monoclinic Y2O3 in C2/m, +4.5% biaxial strain in the (010) plane; r2SCAN; volume 14.6 Å³ per atom; vs measured: unstrained Y2O3 (Ia-3): volume = 14.87 Å³/atom (diffraction)
tetragonal NiCu₄ in I4/mmm; PBEsol; volume 11.1 Å³ per atom
rhombohedral ZnSnO₃ (zinc tin trioxide) in R32; PBEsol; lattice constant a 5.278 Å; lattice constant c 14.22 Å; density 6.740 g/cm³; mean distance to the nearest neighbour 2.033 Å
CoNi5 in P2/m, +1.5% biaxial strain in the (100) plane, other dimensions held; SevenNet-l3i5 (machine-learned potential); energy relative to the unstrained cell 7.881 meV/atom; mean in-plane stress, positive in tension 7.556 GPa